Computed values

r2SCAN gives K4P2O7 (P-31m) an atomic volume of 16 Å³/atom. r2SCAN predicts that hexagonal BNiTa (#189) has an atomic volume of 11 Å³/atom. r2SCAN gives orthorhombic CuNiYb2 (#38) an atomic volume of 20 Å³/atom. r2SCAN+U predicts that SrFe2O4 (F-43m) has an atomic volume of 21 Å³/atom. Experimentally, SrFe2O4 (P21/c) has a volume of 14.32 Å³/atom (diffraction). r2SCAN+D4 gives orthorhombic Mo2Se6W (#63) an atomic volume of 21 Å³/atom. HSE06 predicts that AgMgF3 (R-3c) has an atomic volume of 12 Å³/atom. r2SCAN gives tetragonal GaLiO4Tl4 (#82) an atomic volume of 19 Å³/atom. r2SCAN gives trigonal Ba3O9ThZr2 (#150) an atomic volume of 16 Å³/atom.